Formula, Symmetry, Method, Remark, Result, experiment
Sn₃N₄, "I-43d, No. 220", DFT (PBE), -, shear modulus (Hill average) 43.66 GPa; Young's modulus (Hill average) 111.2 GPa; elastic constant C11 107.8 GPa; elastic constant C12 68.53 GPa; elastic constant C44 73.94 GPa, "Sn3N4 (γ, spinel, Fd-3m): shear modulus = 64 GPa (nanoindentation)"
GdYTe₂, "P-6m2, No. 187", SevenNet-l3i5 (machine-learned potential), -, shear modulus (Hill average) 24.65 GPa; Young's modulus (Hill average) 64.88 GPa; elastic constant C11 74.71 GPa; elastic constant C12 39.75 GPa; elastic constant C13 50.49 GPa; elastic constant C33 118.7 GPa, -
Ti₃CrW₂N₆, "P-6, No. 174", MACE-MPA-0 (machine-learned potential), -, shear modulus (Hill average) 62.06 GPa; Young's modulus (Hill average) 172.4 GPa; elastic constant C11 308.3 GPa; elastic constant C12 256.2 GPa; elastic constant C13 174.6 GPa; elastic constant C33 531.8 GPa, -
delta′-NbN, -, SevenNet-0 (machine-learned potential), -, shear modulus (Hill average) 139.6 GPa; Young's modulus (Hill average) 362.6 GPa; energy relative to the WC type structure 46.67 meV/atom; Poisson's ratio (Hill average) 0.298; longitudinal speed of sound in a polycrystal 7.803 km/s; transverse speed of sound in a polycrystal 4.183 km/s, "NbN (hexagonal epsilon-NbN, P63/mmc): shear modulus = 200.5 GPa (ceramic, 300 K, ultrasonic interferometry), Poisson's ratio = 0.272 (ceramic, 300 K, ultrasonic interferometry), longitudinal speed of sound = 8.77 km/s (ceramic, 300 K, ultrasonic interferometry), transverse speed of sound = 4.91 km/s (ceramic, 300 K, ultrasonic interferometry); NbN (ε, hexagonal, P63/mmc): Young's modulus = 480 GPa"
PbGe5C6, P3m1, PET-MAD-S 1.6 (machine-learned potential), -, shear modulus (Hill average) 123.0 GPa; Young's modulus (Hill average) 294.7 GPa; elastic constant C11 338.6 GPa; elastic constant C12 84.58 GPa; elastic constant C13 55.85 GPa; elastic constant C33 395.6 GPa, -
MnCo₃, "Pm-3m, No. 221", PET-OMat-S (machine-learned potential), -, shear modulus (Hill average) 144.2 GPa; Young's modulus (Hill average) 302.2 GPa; elastic constant C11 224.4 GPa; elastic constant C12 54.95 GPa; elastic constant C44 205.8 GPa; Poisson's ratio (Hill average) 0.048, -
Ga₃P₂As, "P3m1, No. 156", GFN1-xTB (tight binding), -, shear modulus (Hill average) 35.78 GPa; Young's modulus (Hill average) 90.66 GPa; elastic constant C11 118.3 GPa; elastic constant C12 42.08 GPa; elastic constant C13 34.51 GPa; elastic constant C33 125.0 GPa, -
wurtzite InSb, P63mc, PBE+D3(BJ), doubtful, shear modulus (Hill average) 17.45 GPa; Young's modulus (Hill average) 45.92 GPa; elastic constant C11 65.48 GPa; elastic constant C12 35.25 GPa; elastic constant C13 22.15 GPa; elastic constant C33 84.02 GPa, "InSb (F-43m): shear modulus = 22.1 GPa (isotropic average of measured elastic constants); InSb (zincblende, F-43m): Young's modulus = 61.9 GPa (isotropic polycrystal average)"
HfZrIn, Ima2, PET-OMAD-S (machine-learned potential), -, shear modulus (Hill average) 53.45 GPa; Young's modulus (Hill average) 136.8 GPa, -
VW₃CN₃, "P3m1, No. 156", PET-MAD-S 1.6 (machine-learned potential), -, shear modulus (Hill average) 163.1 GPa; Young's modulus (Hill average) 417.0 GPa; elastic constant C11 525.5 GPa; elastic constant C12 180.6 GPa; elastic constant C13 188.3 GPa; elastic constant C33 681.4 GPa, -
monoclinic NiP2, C2/c, SevenNet-l3i5 (machine-learned potential), -, shear modulus (Hill average) 48.32 GPa; Young's modulus (Hill average) 128.5 GPa; Poisson's ratio (Hill average) 0.329; longitudinal speed of sound in a polycrystal 6.487 km/s; transverse speed of sound in a polycrystal 3.273 km/s; elastic Debye temperature 445.0 K, -
ScLiC₂, "P4/nmm, No. 129", PET-OMat-S (machine-learned potential), -, shear modulus (Hill average) 72.83 GPa; Young's modulus (Hill average) 175.3 GPa; elastic constant C11 189.2 GPa; elastic constant C12 85.19 GPa; elastic constant C13 24.66 GPa; elastic constant C33 238.7 GPa, -